When Lu (P63/mmc) is measured, the volume is 29.50 Å³/atom (diffraction). When hcp Lu is calculated with rev-vdW-DF2, the cell volume per atom is 28.0 Å³ per atom.

Experiment gives CSTi2 (P63/mmc) a bulk modulus of 145 GPa (sound velocities). We ran PBEsol, Reuss's bound at 300 K, on the crystal relaxed again in that on H-phase CSTi₂ and found that its bulk modulus is 188 GPa.

When CaMn₂O₄ marokite is calculated with HSE06, the Debye temperature θD is 609 K.

Experimentally, SnTe (Fm-3m) has a cohesive energy of 568 kJ/mol (heats of formation). When NaCl-type SnTe is calculated with r2SCAN, the cohesive energy is 3.01 eV atom⁻¹.

In experiments on CoNb2O6 (Pbcn), the static permittivity is 20.5 (ceramic, microwave frequency). When CoNb2O6 [Pbcn] is calculated with r²SCAN+D3, with HSE06's ε∞, the total (electronic + ionic) dielectric constant is 24.1.

As measured, CRe2 (P63/mmc) has a bulk modulus of 375 GPa (single crystal, single-crystal XRD under compression). We ran rev-vdW-DF2 on CRe₂ [P6₃/mmc, no. 194] and found that its bulk modulus is 411 GPa.

We ran r2SCAN on La10OSe14 [I41/acd] and found that its cohesive energy is 5.55 eV atom⁻¹.

We ran vdW-DF3-opt2 on cubic perovskite Cl₃CsSn and found that its E_f is -1.63 eV atom⁻¹.

In experiments on BiSBr (Pnma), the smallest direct gap is 2.03 eV (film, photothermal deflection spectroscopy). When demicheleite-(Br) (BiSBr) [Pnma] (on the r2SCAN+rVV10 structure) is calculated with G0W0 from HSE06, the theoretical min. direct gap is 3.18 eV.

We ran HSEsol on AuI [P4₂/ncm, no. 138] and found that its theoretical energy band gap is 2.55 eV.

Experimentally, CCdO3 (R-3c) has a formation enthalpy of -750.6 kJ/mol (otavite, 298 K). When otavite (CCdO₃) is calculated with SCAN, the E_f is -1.52 eV atom⁻¹.

In the lab, Pd2Si (P-62m) shows a volume of 13.94 Å³/atom (diffraction). We ran r²SCANh on Pd₂Si [P-62m, no. 189] and found that its cell volume per atom is 14.0 Å³ per atom.

In the lab, ClI (P21/c) shows a volume of 35.72 Å³/atom (diffraction). We ran PET-OMATPES (a learned potential that was trained on r²SCAN), at its own relaxed structure and not DFT's on ClI [P2₁/c, no. 14] and found that its cell volume per atom is 37.5 Å³ per atom.

When chalcopyrite ZnSnP2 [I-42d] is calculated with HSE06+D3, the C33 is 121 GPa, the C44 is 58.4 GPa and the C66 is 57.9 GPa.

When MgNb₂O₆ [Pbcn, no. 60] (lattice parameters and atomic positions from r2SCAN+rVV10) is calculated with r2SCAN, the optical dielectric constant is 4.57.

When GaBr3 (phase not stated) is measured, the formation enthalpy is -386.6 kJ/mol (298 K). When GaBr3 [P21/c] is calculated with PBE0, the E_f is -0.96 eV atom⁻¹.

We ran PBE0 on CSnZr₂ MAX phase and found that its C33 is 241 GPa, its C44 is 103 GPa and its C66 is 82.5 GPa.

In experiments on BaCO3 (Pnma), a = 6.434, b = 5.316, c = 8.906 Å (diffraction, on the paper's own axes). When witherite (BaCO3) [Pnma] is calculated with optB86b-vdW, the cell parameter a is 6.318 Å, the cell length b is 5.337 Å and the lattice parameter c is 8.912 Å.

We ran AM05 on SrGeO3 [Pm-3m] and found that its C33 is 305 GPa, its C44 is 149 GPa and its C66 is 149 GPa.

Experimentally, CeRh3 (Pm-3m) has a volume of 16.28 Å³/atom (diffraction). We ran vdW-DF2 on CeRh₃ [Pm-3m, no. 221] and found that its cell volume per atom is 18.6 Å³ per atom.

We ran revPBE on rock salt AsYb and found that its total magnetic moment per atom is 0.00 μB/atom.

We ran AM05 on GdIn₃ [Pm-3m, no. 221] and found that its local spin moment on Gd is 6.98 Bohr magnetons.

We ran PBE+D3 on delafossite CuInO₂ and found that its E_f is -1.11 eV atom⁻¹.

When As2CdSi (I-42d) is measured, the band gap is 1.6 eV. We ran optB88-vdW on chalcopyrite As₂CdSi and found that its theoretical min. direct gap is 0.34 eV.

When rock salt BaSe [Fm-3m, no. 225] is calculated with BLYP, the C33 is 69.2 GPa, the C44 is 16.3 GPa and the C66 is 16.3 GPa.

Experimentally, O2Ru (P42/mnm) has a cohesive energy of 5.02 eV per atom (heats of formation). We ran RPA on rutile-type O₂Ru (at the r²SCAN equilibrium geometry) and found that its cohesive energy is 4.84 eV atom⁻¹.

When C15 HfZn2 [Fd-3m] is calculated with AM05, the E_f is -0.24 eV atom⁻¹.

Experiment gives GaPd2Zr (Fm-3m) a = 6.375 Å (polycrystal, powder XRD). We ran r2SCAN on GaPd₂Zr [Fm-3m, no. 225] and found that its cell parameter a is 6.413 Å.

Experiment gives K2S (Fm-3m) a volume of 33.65 Å³/atom (diffraction). We ran B3LYP on K₂S [Fm-3m, no. 225] and found that its cell volume per atom is 35.1 Å³ per atom.

Experimentally, La4Ni3O10 (Cmce) has a = 5.413, b = 27.96, c = 5.462 Å (diffraction, on the paper's own axes). When orthorhombic La₄Ni₃O₁₀ [Cmce, no. 64] is calculated with r²SCAN0, the cell parameter a is 5.396 Å, the cell length b is 27.802 Å and the lattice parameter c is 5.478 Å.

When alpha-KLuO₈W₂ is calculated with r²SCAN+D3, the highest phonon frequency as q → 0 including the nonanalytic term is 949 cm^-1.

When LiB3O5 (Pna21) is measured, the band gap is 7.78 eV (298 K, direct). When LBO (LiB3O5) [Pna21] is calculated with r²SCANh, the theoretical min. direct gap is 8.12 eV.